{"formula": "Gd2AuAs4", "sg": "P-4m2", "xc": "PW91", "density of states within about 0.2 eV of the Fermi energy [states/eV per atom]": 0.443, "spin polarization ratio near the Fermi energy [%]": -7.60, "max. atomic spin moment ms [μB]": 7.027}
{"formula": "TiPdSi₂", "sg": "Pmc2₁", "case": "-1% biaxial strain in the (100) plane", "xc": "LDA (VWN)", "density of states within about 0.2 eV of the Fermi energy [states/eV per atom]": 0.446}
{"formula": "TiPt₂NiSi₄", "sg": "Pm", "case": "+2.25% uniaxial strain along [010]", "xc": "PBE", "density of states within about 0.2 eV of the Fermi energy [states/eV per atom]": 0.567, "E_strained − E_unstrained [meV per atom]": 2.356, "uniaxial stress σ (positive in tension) [GPa]": 2.191}
{"formula": "FeCoPtNi", "sg": "Pmmm", "xc": "PBE", "density of states within about 0.2 eV of the Fermi energy [states/eV per atom]": 0.680, "spin polarization ratio near the Fermi energy [%]": -45.80, "max. atomic spin moment ms [μB]": 2.874}
{"formula": "TaSi₃C₂Ge₂", "sg": "Cm", "xc": "PBE", "density of states within about 0.2 eV of the Fermi energy [states/eV per atom]": 0.190}
{"formula": "rock-salt VH", "sg": "Fm-3m", "xc": "SCAN", "density of states within about 0.2 eV of the Fermi energy [states/eV per atom]": 0.763, "average vF [10⁵ m/s]": 2.850}
{"formula": "Fe₄CoPt₂Ni", "sg": "Cm", "case": "-2.25% biaxial strain in the (001) plane, other dimensions held", "xc": "PBEsol", "density of states within about 0.2 eV of the Fermi energy [states/eV per atom]": 0.914, "spin polarization ratio near the Fermi energy [%]": -18.79, "max. atomic spin moment ms [μB]": 2.636, "E_strained − E_unstrained [meV per atom]": 20.00, "direction-averaged in-plane stress σip (positive for tension) [GPa]": -12.11}
{"formula": "TiHfCN", "sg": "R3m", "case": "-1.5% uniaxial strain along [0001]", "xc": "PBE", "density of states within about 0.2 eV of the Fermi energy [states/eV per atom]": 0.303, "average vF [10⁵ m/s]": 6.469, "E_strained − E_unstrained [meV per atom]": 3.305, "uniaxial stress σ (positive in tension) [GPa]": -6.498}
{"formula": "rhombohedral antimony", "case": "-1.5% biaxial strain in the (0001) plane, other dimensions held", "xc": "SCAN", "remark": "doubtful", "density of states within about 0.2 eV of the Fermi energy [states/eV per atom]": 0.101}
{"formula": "TaGeSi", "sg": "Fdd2", "xc": "r²SCAN+SOC", "density of states within about 0.2 eV of the Fermi energy [states/eV per atom]": 0.251}
{"formula": "HfZr3C4", "sg": "Pm-3m", "xc": "PW91", "density of states within about 0.2 eV of the Fermi energy [states/eV per atom]": 0.131}
{"formula": "rock-salt niobium carbide", "sg": "Fm3̄m", "xc": "PBEsol", "density of states within about 0.2 eV of the Fermi energy [states/eV per atom]": 0.368, "average vF [10⁵ m/s]": 8.035, "G_VRH [GPa]": 216.0, "E_VRH [GPa]": 529.3, "c11 [GPa]": 707.1, "c12 [GPa]": 127.6, "experimental value": "shear modulus = 167 GPa (average shear modulus), Young's modulus = 580 GPa, C11 = 620 GPa (rock salt, single crystal), C12 = 200 GPa (rock salt, single crystal)"}
{"formula": "TaWGe", "sg": "P3m1", "xc": "PBEsol", "density of states within about 0.2 eV of the Fermi energy [states/eV per atom]": 0.582, "average vF [10⁵ m/s]": 4.453}
{"formula": "Mn₃Si (trimanganese silicide)", "sg": "I4/mmm", "case": "on the lattice of Mn3Ga", "xc": "LDA", "density of states within about 0.2 eV of the Fermi energy [states/eV per atom]": 0.740, "average vF [10⁵ m/s]": 2.416, "spin polarization ratio near the Fermi energy [%]": -39.26, "max. atomic spin moment ms [μB]": 2.349, "experimental value": "unstrained Mn3Si (Fm-3m): ordered moment = 0.19 μB (single crystal, for Mn, single-crystal neutron diffraction)"}
{"formula": "Ba2PSbSe6", "sg": "Fm-3m", "case": "on the lattice of Ba2PSbS6", "xc": "revPBE+D3(BJ)", "density of states within about 0.2 eV of the Fermi energy [states/eV per atom]": 0.462}
{"formula": "Ru₂IrNi", "sg": "P2/m", "xc": "PBEsol", "density of states within about 0.2 eV of the Fermi energy [states/eV per atom]": 1.220, "average vF [10⁵ m/s]": 3.868}
{"formula": "rutile-type ruthenium dioxide", "case": "+0.5% uniaxial strain along [001]", "xc": "optB88-vdW", "density of states within about 0.2 eV of the Fermi energy [states/eV per atom]": 0.544, "E_strained − E_unstrained [meV per atom]": 0.228, "uniaxial stress σ (positive in tension) [GPa]": 1.844}
{"formula": "ReMoTe₄", "case": "nanosheet", "xc": "rev-vdW-DF2", "density of states within about 0.2 eV of the Fermi energy [states/eV per atom]": 0.434}
{"formula": "K2WCl6", "sg": "Fm-3m", "xc": "PW91", "density of states within about 0.2 eV of the Fermi energy [states/eV per atom]": 1.234}
{"formula": "ScTaSe₂Te₂", "sg": "P3m1", "case": "on the lattice of ScTaS2Te2", "xc": "LDA", "density of states within about 0.2 eV of the Fermi energy [states/eV per atom]": 0.658}
{"formula": "α-scandium", "case": "at 1.5 GPa", "xc": "r²SCAN", "density of states within about 0.2 eV of the Fermi energy [states/eV per atom]": 1.874, "average vF [10⁵ m/s]": 2.448}
{"formula": "NbSiC2", "sg": "R3m", "xc": "LDA", "density of states within about 0.2 eV of the Fermi energy [states/eV per atom]": 0.464, "average vF [10⁵ m/s]": 3.405}
{"formula": "In₃GaAsBi₃", "sg": "Pmm2", "xc": "AM05", "density of states within about 0.2 eV of the Fermi energy [states/eV per atom]": 0.096}
{"formula": "TiTaMo₂", "sg": "Imm2", "case": "+2% biaxial strain in the (100) plane", "xc": "PBEsol", "density of states within about 0.2 eV of the Fermi energy [states/eV per atom]": 0.823, "average vF [10⁵ m/s]": 4.453, "E_strained − E_unstrained [meV per atom]": 13.23, "direction-averaged in-plane stress σip (positive for tension) [GPa]": 6.935}